1. Pb₂ZnSnTe₄ [P4/mmm]: DFT (PBEsol) atomic volume 30 Å³/atom
2. CuAg3In4Te8 [Cm]: DFT (PBEsol) atomic volume 32 Å³/atom
3. Hf₅Ru₄Ni [P4/mmm]: DFT (PBEsol) atomic volume 16 Å³/atom
4. Zr₁₂ON₃ [P312]: r2SCAN meta-GGA atomic volume 18 Å³/atom
5. Mn₂V₂Cr₃Ru [Pmmm]: SevenNet-l3i5 (machine-learned potential) atomic volume 12 Å³/atom
6. Sc₄FeTe [C2/c]: MACE-MPA-0 (machine-learned potential) atomic volume 22 Å³/atom
7. Mg₅RhCu [C2/m]: SOGGA atomic volume 19 Å³/atom
8. MgHgSe₂ [Pmn2₁]: mBEEF atomic volume 28 Å³/atom
9. ZrAu [P4/nmm]: DFT (PBEsol) atomic volume 19 Å³/atom
10. CdHg₃S₂TeSe [Amm2]: PET-MAD-S 1.6 (machine-learned potential) atomic volume 29 Å³/atom
11. CuAlO₂ (cuprous aluminate) [Cmcm]: DFT (PBEsol) atomic volume 10 Å³/atom [measured: CuAlO2 (R-3m): volume 10.04 Å³/atom (diffraction)]
12. TaNb₃Sn₂O₁₂ [P1]: PBEsol0+SOC atomic volume 13 Å³/atom
13. NiCuAl₄ [P3̄m1]: EAM (force field) (remark: doubtful: it relaxed to a cell whose proportions differ from the given one's by over 8%) atomic volume 15 Å³/atom
14. BaCaZn₂Ge₂ [P3̄m1]: DFT (PBEsol) atomic volume 24 Å³/atom
15. CsAcTe₂ [Cmcm]: r2SCAN meta-GGA atomic volume 47 Å³/atom
16. ZnCdSe₄ [P2₁/c]: DFT (PBEsol) atomic volume 22 Å³/atom
17. B₃AlNAsP₂ [Pm]: DFT (PBEsol) atomic volume 12 Å³/atom
18. AgBS₂ [P2₁]: DFT (PBEsol) atomic volume 18 Å³/atom
19. CaIrO₃ (calcium iridate) [Pnma]: SevenNet-l3i5 (machine-learned potential) atomic volume 12 Å³/atom [measured: CaIrO3 (Cmcm): volume 11.30 Å³/atom (100 K, diffraction)]
20. CaMgAu₅ [I4̄m2]: PET-OMAD-S (machine-learned potential) atomic volume 19 Å³/atom
21. Ti₄HF₇ [P4̄3m]: DFT (PBEsol) atomic volume 11 Å³/atom
22. MgZnGa [P6̄m2]: DFT (PBEsol) atomic volume 17 Å³/atom
23. SrPt₂Zn₄ [P4₂/mnm]: r2SCAN meta-GGA atomic volume 18 Å³/atom
24. In₃GaPAs₃ [Cm]: DFT (PBEsol) atomic volume 26 Å³/atom